Calculated properties

orthorhombic Fe4PtNi intermetallic in Pmmm, (110) slab, 4.2 Å film
functional: LDA
net magnetic moment: 2.1 μB per atom

orthorhombic sodium trifluorocuprate in Pnma, (001) slab, 10.7 Å film
functional: HSE12s
net magnetic moment: 0.2 μB per atom

TiNb2Ga2 intermetallic, (100) thin film, about 14 Å thick (on the ordered crystal's own axes), with Ge for the outermost Ga
functional: PBEsol
net magnetic moment: 0.1 μB per atom

tetragonal USbTe in P4/nmm
functional: LDA
net magnetic moment: 0.8 μB per atom
measured: saturation moment per atom 0.64 μB (5 K, spontaneous moment from easy-axis magnetisation)

LiLa2ReO6 in P21/c, (010) surface, 11.3 Å film
functional: r²SCAN+rVV10
net magnetic moment: 0.2 μB per atom

FeAu4 in I4/mmm
functional: HSE06
net magnetic moment: 0.7 μB per atom
measured: FeAu4 (alloy, Fm-3m): saturation moment per atom 0.52 μB (saturation magnetisation at 5 K)

trigonal barium vanadium fluoride BaV2F6 in P-31m, (10-11) slab, 14.3 Å film
functional: HISS
remark: not the ground state
net magnetic moment: 0.7 μB per atom

CdCl2-type CoCl2 in R-3m, sheet, 1 layer
functional: PBEsol
net magnetic moment: 1.0 μB per atom

Ir4CoAl5 in P4/mmm
functional: BEEF-vdW
net magnetic moment: 0.0 μB per atom

orthorhombic MnCoFe6Ni16 intermetallic in Cmmm
functional: HSE06
net magnetic moment: 1.5 μB per atom

CeIr2Ge2 in P4/nmm
functional: EV93
net magnetic moment: 0.1 μB per atom

monoclinic gadolinium copper sulfide GdCuS2 in P21/c
functional: r²SCAN
net magnetic moment: 1.8 μB per atom

rhombohedral RhNiCu2 intermetallic in R-3m, (11-20) slab, 7.7 Å film
functional: MS-B86bl
net magnetic moment: 0.2 μB per atom

tetragonal iron silicide Fe7Si in I4/mmm, (100) slab, 7.9 Å film
functional: r²SCAN
net magnetic moment: 2.2 μB per atom

monoclinic lithium uranium bromide Li2UBr6 in C2/m, (010) slab, 11.7 Å film
functional: r²SCAN+SOC
net magnetic moment: 0.2 μB per atom

tetragonal nickel antimonide Ni8Sb in I4/mmm, (001) slab, 7.2 Å film
functional: PBEsol
remark: doubtful
net magnetic moment: 0.3 μB per atom

rhombohedral strontium plutonium oxide SrPuO4 in R-3m, (11-20) slab, 5.8 Å film
functional: HSE06
net magnetic moment: 0.3 μB per atom

tetragonal Fe4GaAl5 intermetallic in P4/mmm, (110) slab, 6.2 Å film
functional: r²SCAN
net magnetic moment: 0.8 μB per atom

monoclinic MnCo4Pd intermetallic in P2/m
functional: LDA+SOC
net magnetic moment: 1.6 μB per atom

orthorhombic lutetium vanadium oxide LuVO3 in Pnma, (100) slab, 11.1 Å film
functional: vdW-DF2
net magnetic moment: 0.4 μB per atom

monoclinic calcium iron manganese carbide Ca4FeMn2C5 in C2/m
functional: HSE06
net magnetic moment: 0.7 μB per atom

tetragonal zirconium titanium chromium nitride Zr2Ti2CrN5 in I4/mmm, (110) slab, 6.6 Å film
functional: BLYP
net magnetic moment: 0.3 μB per atom

Mn2FeSn in F-43m, (110) surface, 6.3 Å film
functional: r²SCAN+rVV10
net magnetic moment: 2.6 μB per atom

tetragonal HfTi3Mn2 intermetallic in P4/mmm, (101) slab, 5.7 Å film
functional: PBEsol
remark: doubtful
net magnetic moment: 0.2 μB per atom